DFT results

Formula; Space group; System; Method; Result; lab value
AsS (arsenic(II) sulfide); P212121, No. 19; P_S (site 1 of 2), substitution level 1/16; HISS; "computed widest band gap in the vicinity of the Fermi level 1.692 eV; computed E_LUMO − E_HOMO 1.692 eV; cell spin magnetic moment 1 Bohr magnetons; largest single-site spin moment (m_max) 0.462 Bohr magnetons"; undoped AsS (P21/c): band gap 2.4 eV (single crystal, photoconductivity threshold)
W3NbS3Se5; Cm, No. 8; Va_Se^0 (site 5 of 5), 24-site supercell; r2SCAN+D3(BJ); density of states N(E) averaged over approximately EF ± 0.4 eV 0.172 states/eV per atom; -
Cu2Mg; P63/mmc, No. 194; Va_Cu^0 (site 1 of 2), 36-site supercell; r²SCAN; density of states N(E) averaged over approximately EF ± 0.4 eV 0.365 states/eV per atom; -
GaRaAs; P3m1, No. 156; (11-20)-oriented surface, thickness t = 6.5 Å; GGA-PBEsol; computed direct gap Eg,dir 0.470 eV; -